DFT results

compound & space group & case & functional & remark & result & lab value \\
\hline
α-Ti & - & -3.6% biaxial strain in (0001), no Poisson relaxation & DFT (LDA) & - & density of states within about 0.2 eV of the Fermi energy 1.066 states/eV per atom; Drude plasma energy ħω_p averaged over directions 4.032 eV; bare in-plane plasma frequency ωp,ab 3.862 eV; unscreened plasma frequency along c 4.351 eV; mean ρ0 × λ over crystal directions 10.80 10⁻¹⁶ Ω m²; (ρλ)_ab 12.68 10⁻¹⁶ Ω m² & unstrained Ti (P63/mmc): plasma energy = 2.52 eV (Drude fit by eye to infrared optical constants) \\
tetragonal RuNbN & P4/nmm & - & DFT (r2SCAN) & - & density of states within about 0.2 eV of the Fermi energy 0.735 states/eV per atom; Drude plasma energy ħω_p averaged over directions 4.081 eV; bare in-plane plasma frequency ωp,ab 4.667 eV; unscreened plasma frequency along c 2.532 eV; mean ρ0 × λ over crystal directions 12.67 10⁻¹⁶ Ω m²; (ρλ)_ab 9.884 10⁻¹⁶ Ω m² & - \\
tetragonal W₃Mo & P4₂/mmc & - & DFT (PBEsol) & - & density of states within about 0.2 eV of the Fermi energy 0.426 states/eV per atom & - \\
BaCd & Pm-3m & - & DFT (PBEsol) & - & density of states within about 0.2 eV of the Fermi energy 0.707 states/eV per atom; Fermi velocity averaged over the Fermi surface 6.327 10⁵ m/s; Drude plasma energy ħω_p averaged over directions 4.680 eV; mean ρ0 × λ over crystal directions 15.12 10⁻¹⁶ Ω m² & - \\
tetragonal NbTi₃N₄ & P4/mmm & - & DFT (r2SCAN) & - & density of states within about 0.2 eV of the Fermi energy 0.410 states/eV per atom; polycrystalline shear modulus in the Voigt-Reuss-Hill approximation 183.6 GPa; E_Hill 458.3 GPa; second-order elastic constant C11 528.7 GPa; second-order elastic constant C12 249.1 GPa; second-order elastic constant C13 129.3 GPa & - \\
Ti3Sb & Pm-3n & - & PBEsol+SOC & - & density of states within about 0.2 eV of the Fermi energy 1.632 states/eV per atom & - \\
tetragonal TiCoAg₂ & P4mm & in the TiCoCu₂ lattice & DFT (PBEsol) & - & density of states within about 0.2 eV of the Fermi energy 0.484 states/eV per atom; Fermi velocity averaged over the Fermi surface 3.537 10⁵ m/s; Drude plasma energy ħω_p averaged over directions 3.952 eV; bare in-plane plasma frequency ωp,ab 4.532 eV; unscreened plasma frequency along c 2.406 eV; mean ρ0 × λ over crystal directions 14.05 10⁻¹⁶ Ω m² & - \\
cubic NiWMoAl & F-43m & in the TiWMoAl lattice & DFT (PBEsol) & - & density of states within about 0.2 eV of the Fermi energy 0.886 states/eV per atom; Fermi velocity averaged over the Fermi surface 2.928 10⁵ m/s; maximum site-projected spin moment 0.000 μB; Drude plasma energy ħω_p averaged over directions 4.078 eV; mean ρ0 × λ over crystal directions 10.34 10⁻¹⁶ Ω m² & - \\
rhombohedral HfTiWC₂ & R3m & in the HfVWC₂ lattice & PBE+rVV10L & - & density of states within about 0.2 eV of the Fermi energy 0.342 states/eV per atom & - \\
fluorite-type AuAl₂ & - & - & DFT (PBE) & - & density of states within about 0.2 eV of the Fermi energy 0.305 states/eV per atom; Fermi velocity averaged over the Fermi surface 10.94 10⁵ m/s & - \\
Ni3Si & Pm-3m & - & DFT (PBEsol) & doubtful: the average over energy may be far from the value at the Fermi level itself, and can even change the other way & density of states within about 0.2 eV of the Fermi energy 0.554 states/eV per atom & - \\
tetragonal HfTa₂C₃ & I4/mmm & - & DFT (PBEsol) & - & density of states within about 0.2 eV of the Fermi energy 0.286 states/eV per atom; polycrystalline shear modulus in the Voigt-Reuss-Hill approximation 223.7 GPa; E_Hill 542.6 GPa; second-order elastic constant C11 590.3 GPa; second-order elastic constant C12 232.6 GPa; second-order elastic constant C13 118.8 GPa & - \\